Calculated properties

TiFeP (space group Pnma) by PET-OMat-S (machine-learned potential) => volume 12.3 Å³/atom
intermetallic YNiIn<sub>2</sub> (space group Cmcm) by MACE-MPA-0 (machine-learned potential) => volume 21.0 Å³/atom; vs experiment: volume = 20.52 Å³/atom (diffraction)